PtS (platinum(II) sulfide) (P42/mmc, no. 131), -0.75% biaxial strain parallel to (001) by PET-OMAD-S (machine-learned potential) => energy relative to the unstrained cell 0.886 meV/atom, mean in-plane stress, positive in tension -1.036 GPa
FeIrPdGa (F-43m, no. 216) by r2SCAN (remark: doubtful) => net moment 0.96 μB per atom
Cu3Sn (I4/mmm, no. 139) by r2SCAN => density 9.175 g/cm³, mean distance to the nearest neighbour 2.698 Å, lattice constant a 3.847 Å, lattice constant c 7.568 Å, mean distance from the Sn site to its 8 nearest neighbours 2.698 Å [experiment: Cu3Sn (orthorhombic Cu3Ti type, Pmmn): density 8.9 g/cm³]
Ba5Ga (P4/mmm, no. 123) by r2SCAN => bulk modulus 11 GPa
MgTiFe4 (F-43m, no. 216) by SCAN+rVV10 (remark: doubtful) => density of states within about 0.2 eV of the Fermi level 0.741 states/eV per atom, spin polarisation near the Fermi level -22.04 %, largest spin moment on one atom 2.020 μB
beta-tin silicon (I41/amd, no. 141) by LDA => density of states within about 0.4 eV of the Fermi level 0.357 states/eV per atom
wolframite-type nickel molybdate (P2/c, no. 13), (001)-plane biaxial strain: -3%, cell clamped out of plane by GW (G₀W₀@r²SCAN) => calculated band gap 2.20 eV [experiment: unstrained NiMoO4 (P2/c): band gap 1.7 eV (polycrystal, 295 K, optical reflectance edge)]
Fe4Pt3Mn (Pmmm, no. 47) by AM05 => net moment 2.00 μB per atom
stannite Cu2ZnGeSe4 (I-42m), +3% uniaxial strain along [110], other dimensions held by PBEsol => energy relative to the unstrained cell 6.447 meV/atom, uniaxial stress, positive in tension 3.170 GPa
TaMnPt2 (I4/mmm) by RPA@PBEsol (remark: doubtful: it includes the strain energy of another functional's geometry) => energy of formation -0.65 eV per atom
Y5HfN6 (C2/m, no. 12) by HSE12s => volume 13.8 Å³ per atom
ordered Ba0.5Sr0.5SO4 (P-3m1, no. 164) by LDA (remark: without LO-TO splitting) => top optical phonon 1179 cm⁻¹